Simulation summary

When tetragonal CsAuCl₃ perovskite (r2SCAN+rVV10 optimized structure) is calculated with HSE06 with spin-orbit coupling, the theoretical direct band gap is 1.01 eV. We ran LC-ωPBE on monoclinic InSb₂Se₄Br in C2/m, no. 12 (r2SCAN+rVV10 optimized structure) and found that its theoretical direct band gap is 5.70 eV. In the lab, it shows a band gap of 1.35 eV (UV-vis diffuse reflectance). We ran TASK on LuN in Fm-3m (on the r2SCAN structure) and found that its theoretical direct band gap is 1.50 eV. In experiments on it, the smallest direct gap is 1.55 eV (optical absorption edge). We ran B3LYP on wurtzite aluminum nitride in P6₃mc, no. 186 (at the r²SCAN equilibrium geometry) and found that its theoretical direct band gap is 6.22 eV. Experiment gives AlN (P63mc) a band gap of 6.2 eV (2H, direct). When cubic perovskite cesium calcium chloride in Pm3̄m, no. 221 (r2SCAN+rVV10 optimized structure) is calculated with HISS, the theoretical direct band gap is 7.73 eV. When Magnéli phase V₅O₉ is calculated with HSE06 hybrid DFT, the theoretical direct band gap is 1.58 eV. Experiment gives it a band gap of 0.2 eV. We ran B3LYP on AsI3 in R-3 (on the r2SCAN+rVV10 structure) (remark: it relaxed far from the starting structure) and found that its theoretical direct band gap is 3.27 eV. When triclinic Cs₂In₂(Te₄O₁₀)(TeO₃)₂ in P1̄, no. 2 (at the r²SCAN equilibrium geometry) is calculated with DD-r²SCANH with spin-orbit coupling, the theoretical direct band gap is 5.66 eV. We ran B3LYP on omeiite (OsAs₂) and found that its theoretical direct band gap is 1.92 eV. We ran r²SCAN-L on monoclinic zirconium trisulfide in P2₁/m, no. 11 and found that its theoretical direct band gap is 1.45 eV. Measurements on ZrS3 (P21/m) find a smallest direct gap of 2.57 eV (ZrSe3 type, single crystal, E perpendicular to b, optical absorption). We ran G₀W₀@r²SCAN on rhombohedral thallium bismuth telluride in R3̄m, no. 166 (r2SCAN+rVV10 optimized structure) and found that its theoretical direct band gap is 0.79 eV. When KH3Se2O6 in Pbcn is calculated with AM05, the theoretical direct band gap is 4.83 eV. When KH3Se2O6 (Pbcn) is measured, the optical gap is 4.88 eV (single crystal, 293 K, optical absorption edge). We ran DD-r²SCANH with spin-orbit coupling on B1 rubidium fluoride (at the r²SCAN equilibrium geometry) and found that its theoretical direct band gap is 11.30 eV. Experiment gives RbF (Fm-3m) a band gap of 10.0 eV (approximate value). When Cs2ZnGe3Te8 in P212121 is calculated with HSE06 hybrid DFT, the theoretical direct band gap is 1.33 eV. When it is measured, the band gap is 1.07 eV (orthorhombic). When rocksalt lithium chloride is calculated with r²SCAN+rVV10, the theoretical direct band gap is 7.34 eV. In experiments on LiCl (Fm-3m), the band gap is 9.5 eV (approximate, exciton absorption not clearly separated, optical absorption). We ran r²SCAN0 on tetragonal lanthanum oxychloride in P4/nmm, no. 129 and found that its theoretical direct band gap is 6.79 eV.